Na4SiO4 (P-1): calculated and measured properties

### Formation energy
| source | value | notes |
|---|---|---|
| a learned potential, on a structure that the potential relaxed and DFT didn't, by a learned potential, on a structure that it relaxed and DFT didn't | -2.38 eV/atom | calculated |
| measured | -2083 kJ/mol, or -2.3985 eV/atom | formation enthalpy, 298 K |
| measured | -2100 kJ/mol, or -2.42 eV/atom | formation enthalpy, 298 K, Kubaschewski's thermochemical tables |
| measured | -503.5 kcal/mol, or -2.426 eV/atom | formation enthalpy, 298 K |

### Volume
| source | value | notes |
|---|---|---|
| a learned potential, on a structure that the potential relaxed and DFT didn't, by a learned potential, on a structure that it relaxed and DFT didn't | 12.55 Å³/atom | calculated |
| measured | 12.71 Å³/atom | diffraction |